B2Al2P3As in P3m1 by HSE06 -> calculated energy gap 1.27 eV
In2GaAl2P5 in I-4m2, +0.75% shear strain between [110] and [001] by RS-DDH -> calculated energy gap 2.19 eV
ScNi4Ag in F-43m by PBEsol+U -> calculated energy gap 0.00 eV
VCo3Al2 in P4/mmm, uniaxial [001] strain of +2.4%, laterally clamped by PBEsol+DMFT -> calculated energy gap 0.00 eV
CaCu2C2 in Fddd by HSE06 -> calculated energy gap 0.00 eV
Rb4Au2HCl in P2/m by HSE06 -> calculated energy gap 3.12 eV
KSnSb in P3m1 by HSE06 -> calculated energy gap 0.65 eV [measured: KSnSb (P63mc): optical gap = 0.54 eV (from a Tauc plot for an indirect gap, at an unstated temperature, by diffuse reflectance)]
Mn2Ge in P63/mmc, biaxial ε∥ = -1%, (0001) plane by PBEsol+DMFT -> calculated energy gap 0.00 eV
Fe4AlGa3Ge4 in I4mm by r2SCAN -> calculated energy gap 0.00 eV
ordered Mg0.25Zn0.75S in P-43m by WC -> calculated energy gap 2.21 eV [measured: Mg0.25Zn0.75S (alloy, P63mc): band gap = 3.95 eV (film, 300 K, optical transmission)]
In2AlNSb2 in P3m1 by HSE12s -> calculated energy gap 0.00 eV
Pb4SnS4Se in R-3m, under biaxial strain of +2% in the (0001) plane, other dimensions fixed by vdW-DF-cx (remark: doubtful: the gap is so narrow that the bands may be crossed or inverted) -> calculated energy gap 0.07 eV
Hf2PbSiO8 in Cmm2, lattice parameters set to Hf2SnSiO8 values by HSE06 -> calculated energy gap 3.32 eV
Hf3S4Se2 in P3m1 by HSE06+D3(BJ) -> calculated energy gap 1.41 eV
Mn2NiPt9 in P-3m1 by PBEsol+SOC -> calculated energy gap 0.00 eV
Si3Se4 in Pbam by HSE06 -> calculated energy gap 0.00 eV
hcp Ni in P63/mmc, shear strain of +4.5% between the [1-100] and [11-20] directions by r2SCAN+SOC -> calculated energy gap 0.00 eV [measured: unstrained Ni (Fm-3m): band gap = 0 eV (a metal, no gap)]
BaTeS2 in P4mm by HSE06 -> calculated energy gap 0.00 eV
TiNb2WN4 in P3m1 by HSE06 -> calculated energy gap 0.00 eV
chalcopyrite MgSiAs2 by HSE06 -> calculated energy gap 1.81 eV [measured: band gap = 1.83 eV]
BSi2P in I-42d, pressure: 6 GPa by r2SCAN -> calculated energy gap 0.46 eV
Hf3S2SeTe3 in R3 by rev-vdW-DF2 -> calculated energy gap 0.00 eV
NbWV4 in F-43m, lattice parameters set to MnWV4 values by LDA+SOC -> calculated energy gap 0.00 eV
CuAg7P4 in P-43m by r2SCAN -> calculated energy gap 0.00 eV